Simulation summary

crystal & symmetry & method & remark & result & lab value \\
\hline
CdCu2O2 & P-4c2 & HSE06 & - & computed band gap 0.9 eV & - \\
MnCr3Si4 & R3 & r2SCAN & - & shear modulus 108 GPa; E-modulus 264 GPa & - \\
WSn4SiO9 & I-4 & HSE06 & - & computed band gap 3.4 eV & - \\
In2O3 & P-4m2 & r²SCAN+U & - & volume per atom 14 Å³ per atom & In2O3 (R-3c): volume 12.61 Å³/atom (diffraction) \\
IrN2O7 & Cm & r²SCAN+rVV10 & - & net magnetic moment μ 0.0 μB per atom & - \\
Cu3BaO4 & P4/mmm & r2SCAN & the magnetic order is undecided & net magnetic moment μ 0.0 μB per atom & - \\
TiGa2CoO6 & C2/c & r²SCAN+U & - & largest atomic magnetic moment 2.60 μ_B; μ_0M 0.00 T; energy gain of the FM state over the most stable alternative spin configuration -0.7 meV per magnetic atom & - \\
Ru2Cu2O5 & P4/mmm & r2SCAN & - & ρ_calc 5.70 g/cm³; energy above the convex hull of competing phases 320 meV/atom; energy of cohesion 4.49 eV per atom; N(E_F) 0.36 per eV per atom & - \\
V2RuO6 & Pc & r²SCAN+U & the magnetic order is undecided & largest atomic magnetic moment 0.93 μ_B; μ_0M 0.26 T & - \\
In3C2 & Pmma & r2SCAN & - & volume per atom 21 Å³ per atom & - \\
Cd2PF & I4_1/amd & HSE06 & - & computed smallest direct band-gap energy E_g,dir 2.03 eV & - \\
RbTlGe2Te3 & C2 & r²SCAN+rVV10 & - & net magnetic moment μ 0.0 μB per atom & - \\